DFT results

Cd3S2Se [#9] / Stillinger-Weber (force field) / volume: 25.8 Å³/atom
Cu2Ni2InSb [#115], 2:2 superlattice / vdW-DF-cx / volume: 14.7 Å³/atom
BaPdRuSi2 [#119] / DFT-PBEsol / volume: 20.0 Å³/atom
PdPtIn3Ga [#67], 1:1 superlattice / PET-MAD-S 1.6 (machine-learned potential) / volume: 20.9 Å³/atom
2H-GeC / PBEsol+D3(BJ) / volume: 11.9 Å³/atom
TaCo [#221] / MACE-MPA-0 (machine-learned potential) (remark: not the ground state) / volume: 14.3 Å³/atom
CeS2 [#225] / DFT (r2SCAN) / volume: 23.4 Å³/atom; vs experiment: CeS2 (Pnma): volume 22.42 Å³/atom (diffraction)
TiV3 [#129] / DFT (r2SCAN) / volume: 14.3 Å³/atom